Simulation summary

compound & space group & case & method & remark & result & lab value \\
\hline
Cs2Ta2Se3S3 & P3m1 & 2 + 2 superlattice & r²SCAN & - & volume 30 Å³ per atom & - \\
AlCdGaS4 & P2, no. 3 & 2 + 2 superlattice & HSE06@PBE & - & theoretical band gap 3.4 eV & - \\
Pb2HfTiN4 & Cm & 1 + 1 superlattice & r²SCAN & - & theoretical band gap 2.3 eV & - \\
Ga2SSe & - & free-standing 2D crystal, two layers, parallel, S over Ga & HSE06@PBE & doubtful & ionization energy 5.9 eV & - \\
S3Si2Te & C2, no. 5 & - & PET-MAD-S 1.6+D3(BJ) (machine-learned potential) & - & formation energy -0.6 eV per atom & - \\
Mo3Nb & P4/mmm, no. 123 & - & PBE & - & density of states within about 0.4 eV of the Fermi level 0.564 states/eV per atom & - \\
NbWSe4 & P-6m2 & - & r²SCAN & - & density of states within about 0.4 eV of the Fermi level 0.377 states/eV per atom & - \\
GaSiSr & Pmma, no. 51 & 1 + 1 superlattice & r²SCAN & - & density 4.323 g/cm³; mean distance to the nearest neighbour 2.701 Å; lattice constant a 4.490 Å; lattice constant b 4.344 Å; lattice constant c 14.61 Å; mean distance from Si to its 3 nearest neighbours 2.457 Å & - \\
SSe2Sn4Te & Pm, no. 6 & - & rev-vdW-DF2 & - & formation energy -0.4 eV per atom & - \\
AlCoPtTi & Pmmm, no. 47 & - & LDA & doubtful: the average over energy may be far from the value at the Fermi level itself, and can even change the other way & density of states within about 0.4 eV of the Fermi level 1.010 states/eV per atom & - \\
O3ScY & P63/mmc, no. 194 & - & PBE & - & volume 14 Å³ per atom & - \\
CSi2Sn & Pmn21, no. 31 & - & PBE & - & volume 18 Å³ per atom & - \\
FeNiSeTe & P3m1 & 1 + 1 superlattice & PBE & - & formation energy -0.1 eV per atom & - \\
Cs2WBr6 & Fm-3m & - & r²SCAN & - & formation energy -1.4 eV per atom & formation enthalpy = -1132 kJ/mol, or -1.304 eV/atom (single crystal, 298 K) \\
stannite Cu2MnSnS4 & I-42m & - & rSCAN & - & magnetic moment 0.6 μB per atom & saturation moment per atom = 0.5875 μB (in a saturating field, 1.4 K, vibrating-sample magnetometry) \\
PdPtSi & I-4m2, no. 119 & - & rSCAN & - & density of states within about 0.4 eV of the Fermi level 0.404 states/eV per atom & - \\